First-principles data

Neutral interstitial oxygen in Ca2PdCuP2 (space group P-6m2) (24-atom cell, from the pure elements) was studied in DFT (r2SCAN), where its formation enthalpy equals -2.8 eV.

Within DFT (r2SCAN), germanium-site zinc in Co6SiGe2 (space group P-62m) (1 in 6) is found to have a substitutional energy of 0.2 eV.

Within PET-OMat-S (machine-learned potential), a neutral vacant selenium site (site 6 of 6) in Mg3CdZn2Se6 (space group Cm) (36-atom cell, from the pure elements) is found to have a formation enthalpy of 3.7 eV.

Neutral selenium on the sulfur site (next to 4 Cd) in Cd3Zn3S2Se4 (space group P3m1) (48-atom cell, from the pure elements) was studied in SCAN+rVV10 (remark: doubtful: it includes the strain energy of another functional's geometry), where its formation enthalpy equals 0.3 eV.

Neutral selenium on the sulfur site in Cd4SSe3 (space group Amm2) (32-atom cell, from the pure elements) was studied in DFT (PBEsol), where its formation enthalpy equals 0.1 eV.

Tellurium-site bismuth (next to 3 Hf) in a sheet of Hf3TiTe8 (1 in 24) was studied in DFT (r2SCAN), where its electron work function equals 5.0 eV.

Within DFT (PBEsol), lead-site bismuth in NiPbF6 (space group R-3) (1 in 4) (remark: doubtful: the moment doesn't fit the electron count, so bands are partly filled on this k-mesh) is found to have a total spin moment m_s of the cell of 7.67 μB and a largest local magnetic moment (spin contribution) of 1.650 μB.

The (11-20) surface of MgZn4S4Te (space group R3m) (7.9 Å film) was studied in DFT (r2SCAN), where its γ_surf equals 0.4 J/m2.

Within HSE12s, Sc3O (11-20) (space group P6_322) (8.4 Å film) is found to have a density of states N(E) averaged over approximately E_F ± 0.2 eV of 0.810 states/eV per atom.

U2RhC2 (001) (space group I4/mmm) (6.2 Å film) was studied in DFT (r2SCAN) (remark: doubtful: the cell isn't fully relaxed), where its computed band-gap energy equals 0.0 eV. Experiment gives bulk U2RhC2 (I4/mmm) a band gap of 0 eV (a metal, no gap).

Within r2SCAN+D3(BJ), a freestanding sheet of GaBNP (space group C2/m) (2 layers) is found to have a cleavage energy E_cl of 0.5 J/m2.

Within DFT (PBEsol), a neutral vacant iron site in A-site-ordered perovskite YFe4Cu3O12 (40-atom cell, from the pure elements) (remark: doubtful) is found to have a formation enthalpy of 3.5 eV.

Within MACE-MPA-0 (machine-learned potential), lithium-site sodium in LiCd2GaSe4 (space group I-4) (1 in 4) is found to have a substitutional energy of 0.4 eV.

Ga4SiO8 (110) (space group C2/m) (8.5 Å film) was studied in DFT (PBEsol), where its computed band-gap energy equals 2.2 eV.

TiWCu (100) (space group P4/nmm) (7.8 Å film) was studied in vdW-DF (remark: doubtful: it includes the strain energy of another functional's geometry), where its γ_surf equals 2.6 J/m2.

Ca2Mg4Zn (0001) (space group R-3m) (22.2 Å film) was studied in DFT (PBEsol), where its γ_surf equals 0.7 J/m2.